Calculated properties

| crystal | symmetry | system | method | remark | result | observed |
|---|---|---|---|---|---|---|
| AsSeSn$_{2}$ | R$\bar{3}$m, #166 | with the lattice vectors of Sn$_{2}$AsTe | LDA | - | mean density of states in a window of roughly ±0.2 eV centred on E$_{F}$ 0.632 states/eV per atom; mean carrier speed at the Fermi energy 6.246 10⁵ m/s | - |
| AgS | C2/m | - | PET-OMat-S (machine-learned potential) | - | highest Γ-point phonon frequency of the simulation cell 303.3 cm^-1 | - |
| AsSbY$_{2}$ | P4/mmm, #123 | - | HSE06 | doubtful: it includes the strain energy of another functional's geometry | E$_{mix}$ (ref. YSb and YAs, both Fm$\bar{3}$m) 59.86 meV/atom | - |
| CaMg$_{3}$O$_{4}$ | Cmmm, #65 | - | PBEsol | - | calculated bandgap energy 4.03 eV | - |
| GeS$_{2}$ | Pna2$_{1}$, #33 | with the lattice vectors of SiS$_{2}$ | r2SCAN | - | calculated minimum vertical band gap 2.814 eV | - |
| Be$_{2}$Hg$_{2}$S$_{5}$Zn | I$\bar{4}$m2, #119 | uniaxially strained by -3.6% along [110] | TASK | - | calculated bandgap energy 1.96 eV | - |
| Ga3AlPAs3 | R3m | - | PBEsol | - | enthalpy of formation -0.36 eV/atom | - |
| Cd$_{3}$HgSTe$_{3}$ | R3m, #160 | - | PBEsol | without LO-TO splitting | highest optical phonon frequency at Γ 261 cm^-1 | - |
| O$_{5}$Ta$_{2}$ | Pmmn, #59 | - | HSE06 | - | calculated minimum vertical band gap 4.453 eV | O5Ta2 (Amm2): band gap = 4.0 eV (powder, diffuse reflectance) |
| Cl$_{3}$Cs | R$\bar{3}$m, #166 | - | LDA | without LO-TO splitting | highest optical phonon frequency at Γ 277 cm^-1 | - |
| Mg4GeTe3S2 | Cm | - | LAK | - | calculated minimum vertical band gap 0.832 eV | - |
| Li$_{3}$S$_{4}$Sb | I$\bar{4}$2m, #121 | - | BLYP | - | highest Γ-point phonon frequency of the simulation cell 348.7 cm^-1 | - |